At the HISS level, Ir$_2$Co$_3$PtAl$_2$ (space group Pmmm) (+0.5% (001) biaxial strain) shows a net magnetization of 0.9 μ_B/atom.
According to DFT (PBEsol), Zr$_4$RuSi$_4$ (space group C2/m) has an average volume per atom of 17 Å^3/atom.
At the DFT-LDA level, Na2Sb2TeSe3 (space group P1) shows an electron effective mass of 0.22 m₀.
According to PBEsol+DMFT, Ca$_2$MnBiO$_6$ (space group C2/m) (uniaxial strain ε = -2.4% along [010]) has a largest local d moment surviving at long times in the paramagnet of 3.135 Bohr magnetons and a maximum instantaneous local moment of a d shell of 3.336 Bohr magnetons.
According to DFT-LDA, Zr2GeP3 (space group P-4m2) has a density of electronic states g(E) within roughly 0.2 eV on either side of the Fermi level of 0.315 states/eV per atom.
At the DFT (PBEsol) level, Y$_4$Co$_3$Zn (space group Pmm2) shows a net magnetization of 0.1 μ_B/atom.
At the HSE06+D3 level, SiH$_3$Cl (silyl chloride) (space group Cmc2$_1$) (remark: doubtful) shows a hole effective mass m$_h$* harmonically averaged over directions of 1.790 m₀.
At the rev-vdW-DF2 level, HfSnPt$_2$Se$_8$ (space group P2/m) (+1.5% (001) biaxial strain) shows an average volume per atom of 24 Å^3/atom.
According to r2SCAN meta-GGA, CaSrSc4O8 (space group P-31m) (remark: doubtful) has a hole effective mass m$_h$* harmonically averaged over directions of 2.808 m₀.
According to PET-OMat-S (machine-learned potential), Sr$_3$Cd$_2$SnGe (space group C2/c) has a formation energy of -0.5 eV per atom.
According to DFT (PBEsol), CdSnO$_3$ (cadmium metastannate) (space group R$\bar{3}$c) (+2% (0001) biaxial strain) has a median optical transition energy of 6.551 eV and a ⟨σ$_∥$⟩ (tension positive) of 6.519 GPa.
According to DFT-LDA, WAl$_8$ (space group I4/mmm) (+1% (001) biaxial strain) has a theoretical energy gap of 0.0 eV.
At the HSE06 hybrid DFT level, MnFe$_8$Ni$_3$ (space group Pmmm) (under an applied pressure of 10 GPa) shows a net magnetization of 2.5 μ_B/atom.
According to r2SCAN+D3(BJ), XeC$_2$O$_4$F$_2$ (space group C2/m) (-3% (100) biaxial strain) has an average volume per atom of 16 Å^3/atom.
At the vdW-DF3-opt2 level, wolframite indium orthotantalate shows a hole effective mass m$_h$* harmonically averaged over directions of 2.050 m₀.
According to PET-MAD-S 1.6+D3(BJ) (machine-learned potential), C$_{10}$H$_6$N$_4$O$_4$ (space group Fmmm) (under an applied pressure of 1.5 GPa) has an average volume per atom of 9 Å^3/atom. Experimentally, C10H6N4O4 (Fmmm) at ambient pressure has a volume of 9.86 Å³/atom (293 K, diffraction).
According to HSE06 hybrid DFT, Hg4ZnSeTe4 (space group I-4m2) (-2% biaxial strain in the (001) plane) has a theoretical direct band gap of 0.174 eV.
According to HSE06 hybrid DFT, K$_4$Li$_2$AlGaP$_4$ (space group I222) (under an applied pressure of 6 GPa) has an a of 5.878 Å, a lattice constant b of 5.864 Å, a length of lattice vector c of 14.02 Å, a ρ$_{calc}$ of 2.687 g/cm^3, an average nearest-neighbor distance ⟨d$_{NN}$⟩ of 2.662 Å and a shortest Ga–neighbor distance in the first coordination shell of 2.389 Å.
At the r2SCAN meta-GGA level, Ba3N2 (space group C2/m) shows a mean first-shell distance at the Ba site of 2.884 Å.
According to DFT (PBEsol), Ga$_3$As$_2$Sb (space group Immm) (in the In$_3$As$_2$Sb lattice) has a density of electronic states g(E) within roughly 0.2 eV on either side of the Fermi level of 0.623 states/eV per atom.
At the DFT (PBEsol) level, IrAsTe (space group Pca2$_1$) (under uniaxial strain of -2.25% in the [010] direction, other dimensions fixed) shows an electron effective mass of 0.61 m₀.
At the MACE-MPA-0 (machine-learned potential) level, CsHfBr$_3$ (space group P6$_3$/mmc) shows an average volume per atom of 33 Å^3/atom.
At the N12 level, BaHg$_2$BiSb (space group P2$_1$/m) shows a density of electronic states g(E) within roughly 0.2 eV on either side of the Fermi level of 0.380 states/eV per atom.
At the DFT (PBEsol) level, Pb6SnO8 (space group Fm-3m) (remark: without LO-TO splitting) shows an ω$_{max}$(Γ) of 478 cm⁻¹.
According to DD-RSH-CAM, C$_5$FeSe$_5$ (space group C2/c) (+2% (100) biaxial strain) has a theoretical energy gap of 2.7 eV.
According to PET-OMat-S (machine-learned potential), L10 MnGa (uniaxial strain ε = +3% along [110]) (remark: not the ground state; doubtful: it relaxed to a cell whose proportions differ from the given one's by over 8%) has an energy relative to the unstrained structure of 4.031 meV/atom and a tension-positive uniaxial stress of 3.105 GPa.
According to DFT (PBEsol), Rb$_3$K$_2$CuAsP (space group R$\bar{3}$m) (R$\bar{3}$m ordering, 100% unlike pairs) has a modulus of rigidity (Hill average) of 9.03 GPa, a VRH-averaged elastic modulus E of 23.41 GPa, a maximum zone-centre phonon frequency ω$_{max}$ of the modelled cell of 347.2 cm⁻¹, a ΔE vs. R3m order of 0.027 meV/atom, a VRH Poisson's ratio of 0.296 and a longitudinal wave velocity of the polycrystalline aggregate of 3.037 km/s.
According to TM, In4AlAsSb4 (space group R3m) (-0.5% biaxial strain in the (0001) plane) has an average volume per atom of 32 Å^3/atom.
At the r2SCAN+rVV10 level, K$_2$CdSiTe$_4$ (space group Fmm2) (+0.75% (010) biaxial strain) shows an electron effective mass of 0.55 m₀.
According to HISS, RhAu$_3$Cu$_4$ (space group I4/mmm) has an incompressibility of 152 GPa.
At the SevenNet-0 (machine-learned potential) level, In2Ga2AsSb3 (space group R-3m) (remark: without LO-TO splitting) shows an ω$_{max}$(Γ) of 120 cm⁻¹.
According to r2SCAN meta-GGA, Si$_5$C$_3$ (space group P$\bar{4}$m2) (in the Ge$_5$C$_3$ lattice) has a theoretical energy gap of 0.0 eV.